Computed values

Within PBEsol, Lu4Ag2LiCuS8 [Cm] (-2.25% biaxial strain in the (001) plane) is found to have a lattice constant a of 12.36 Å, a lattice constant b of 7.538 Å, a lattice constant c of 9.205 Å, a density of 6.493 g/cm³, a mean distance to the nearest neighbour of 2.397 Å and a shortest distance from Ag to its first shell of neighbours of 2.398 Å.
Within PBEsol, intermetallic PdNi₃In₂ [P-6m2] (-1.5% biaxial strain in the (0001) plane) is found to have a lattice constant a of 4.969 Å, a lattice constant c of 4.349 Å, a density of 9.147 g/cm³, a mean distance to the nearest neighbour of 2.512 Å, a shortest distance from In to its first shell of neighbours of 2.484 Å and a longest distance from In to its first shell of neighbours of 2.869 Å.
SnSb₂Te₄ [I-4m2] (-1% uniaxial strain along [001]) was studied in PBEsol, where its lattice constant a equals 6.118 Å, its lattice constant c equals 12.07 Å, its density equals 6.414 g/cm³, its mean distance to the nearest neighbour equals 3.026 Å, its shortest distance from Te to its first shell of neighbours equals 2.994 Å and its longest distance from Te to its first shell of neighbours equals 3.059 Å. In experiments on unstrained SnSb2Te4 (trigonal, R-3m), the density is 6.493 g/cm³ (calculated from lattice parameters).
ordered GaTe₀.₅Se₀.₅ [P-6m2] was studied in PBE+D3(BJ), where its lattice constant a equals 3.939 Å, its lattice constant c equals 16.19 Å, its density equals 5.282 g/cm³, its mean distance to the nearest neighbour equals 2.512 Å, its shortest distance from Se to its first shell of neighbours equals 2.527 Å and its longest distance from Se to its first shell of neighbours equals 2.527 Å.
TiTa2Pd5Ni4 [I4/mmm] was studied in PBE, where its lattice constant a equals 3.838 Å and its lattice constant c equals 22.84 Å.
manganese nickel oxide (Mn₃Ni₂O₇) [Cmcm] was studied in PBE+U, where its lattice constant a equals 18.61 Å, its lattice constant b equals 5.144 Å and its lattice constant c equals 5.445 Å.
zincblende boron phosphide [F-43m] was studied in PBE, where its lattice constant a equals 4.546 Å, its density equals 2.954 g/cm³, its mean distance to the nearest neighbour equals 1.969 Å, its shortest distance from P to its first shell of neighbours equals 1.969 Å and its longest distance from P to its first shell of neighbours equals 1.969 Å. As measured, it has a = 4.536 Å (zinc blende, powder, X-ray diffraction) and a density of 2.9 g/cm³ (sphalerite, low-temperature form).
Within PBE, NbO2 [Pbca] is found to have a lattice constant a of 5.013 Å, a lattice constant b of 5.316 Å, a lattice constant c of 9.868 Å, a density of 6.310 g/cm³, a mean distance to the nearest neighbour of 2.065 Å and a shortest distance from O to its first shell of neighbours of 2.036 Å. In experiments on NbO2 (I41/a), the density is 5.9 g/cm³ (X-ray).
tungsten rhenium sulfide (W₃ReS₈) [Pmm2] (+1.2% uniaxial strain along [001]) was studied in PBE+D3(BJ), where its lattice constant a equals 3.135 Å, its lattice constant b equals 12.09 Å, its lattice constant c equals 5.524 Å, its density equals 7.882 g/cm³, its mean distance to the nearest neighbour equals 2.399 Å and its shortest distance from S to its first shell of neighbours equals 2.376 Å.
ordered Sc₀.₅Al₀.₅N [P3m1] (+1.5% uniaxial strain along [0001]) was studied in r²SCAN, where its lattice constant a equals 3.307 Å, its lattice constant c equals 5.244 Å, its density equals 3.342 g/cm³, its mean distance to the nearest neighbour equals 1.942 Å, its shortest distance from Al to its first shell of neighbours equals 1.882 Å and its longest distance from Al to its first shell of neighbours equals 1.979 Å.
Pb2HfTiO6 [P4/mmm] was studied in LDA, where its lattice constant a equals 4.004 Å, its lattice constant c equals 7.924 Å, its density equals 9.629 g/cm³ and its mean distance to the nearest neighbour equals 2.121 Å.
Within r²SCAN, cesium lead fluoride (Cs₂PbF₆) [Fm-3m] is found to have a lattice constant a of 9.218 Å, a density of 4.977 g/cm³, a mean distance to the nearest neighbour of 2.345 Å, a shortest distance from Pb to its first shell of neighbours of 2.081 Å and a longest distance from Pb to its first shell of neighbours of 2.081 Å.
indium gallium aluminum nitride (In₂GaAlN₄) [Pm] was studied in PBEsol, where its lattice constant a equals 5.466 Å, its lattice constant b equals 3.328 Å, its lattice constant c equals 5.763 Å, its density equals 6.057 g/cm³, its mean distance to the nearest neighbour equals 1.964 Å and its β of the conventional cell equals 90.04 °.
CdHgTe2 [R3m] was studied in PBEsol, where its lattice constant a equals 4.604 Å, its lattice constant c equals 45.01 Å, its density equals 6.851 g/cm³, its mean distance to the nearest neighbour equals 2.815 Å, its shortest distance from Hg to its first shell of neighbours equals 2.816 Å and its longest distance from Hg to its first shell of neighbours equals 2.825 Å.
Within PBE+D3(BJ), NbSSe [R3m] (-0.8% biaxial strain in the (0001) plane) is found to have a lattice constant a of 3.333 Å, a lattice constant c of 18.15 Å, a density of 5.819 g/cm³, a mean distance to the nearest neighbour of 2.500 Å, a shortest distance from S to its first shell of neighbours of 2.451 Å and a longest distance from S to its first shell of neighbours of 2.451 Å.
AuAg2Cl3 [Cmcm] was studied in PBEsol, where its lattice constant a equals 4.119 Å, its lattice constant b equals 21.18 Å, its lattice constant c equals 5.810 Å, its density equals 6.803 g/cm³ and its mean distance to the nearest neighbour equals 2.561 Å.
Within PBEsol, zirconium germanate [Cmmm] (+2% uniaxial strain along [100]) is found to have a lattice constant a of 6.668 Å, a lattice constant b of 6.687 Å, a lattice constant c of 3.032 Å, a density of 5.597 g/cm³, a mean distance to the nearest neighbour of 1.959 Å and a shortest distance from O to its first shell of neighbours of 1.931 Å.
Within PBE+D3(BJ), vanadium tin selenide (VSn₂Se₆) [P-3m1] is found to have a lattice constant a of 3.731 Å, a lattice constant c of 17.47 Å, a density of 6.011 g/cm³, a mean distance to the nearest neighbour of 2.654 Å, a shortest distance from Sn to its first shell of neighbours of 2.703 Å and a longest distance from Sn to its first shell of neighbours of 2.703 Å.
cadmium manganese telluride (CdMnTe₂) [Cm] (-0.75% biaxial strain in the (001) plane) was studied in PBEsol, where its lattice constant a equals 7.642 Å, its lattice constant b equals 4.479 Å, its lattice constant c equals 7.782 Å, its density equals 5.575 g/cm³, its mean distance to the nearest neighbour equals 2.697 Å and its shortest distance from Cd to its first shell of neighbours equals 2.784 Å.
Within PBEsol, intermetallic Lu₂CoIn₃ [P6₃/mmc] (+1.2% uniaxial strain along [0001]) is found to have a lattice constant a of 5.731 Å, a lattice constant c of 8.751 Å, a density of 10.05 g/cm³, a mean distance to the nearest neighbour of 2.871 Å, a shortest distance from In to its first shell of neighbours of 2.733 Å and a longest distance from In to its first shell of neighbours of 3.336 Å.
Within PBE, ordered Sc₀.₅Ga₀.₅N [R-3m] (-0.5% biaxial strain in the (0001) plane) is found to have a lattice constant a of 3.126 Å, a lattice constant c of 14.98 Å, a density of 5.605 g/cm³, a mean distance to the nearest neighbour of 2.182 Å, a shortest distance from Sc to its first shell of neighbours of 2.221 Å and a longest distance from Sc to its first shell of neighbours of 2.221 Å.
Within PBE, PZT 50/50 [Amm2] is found to have a lattice constant a of 4.027 Å, a lattice constant b of 8.028 Å, a lattice constant c of 8.878 Å, a density of 7.516 g/cm³ and a mean distance to the nearest neighbour of 2.039 Å.
Within PBE, intermetallic LaNi₂Sn₂ [P4/nmm] is found to have a lattice constant a of 4.491 Å and a lattice constant c of 10.21 Å.
GaAl₂Cr₆MgAs₃ [P-6m2] (-1% biaxial strain in the (0001) plane) was studied in PBE, where its lattice constant a equals 4.952 Å, its lattice constant c equals 8.516 Å, its density equals 6.286 g/cm³, its mean distance to the nearest neighbour equals 2.540 Å, its shortest distance from Mg to its first shell of neighbours equals 2.849 Å and its longest distance from Mg to its first shell of neighbours equals 3.246 Å.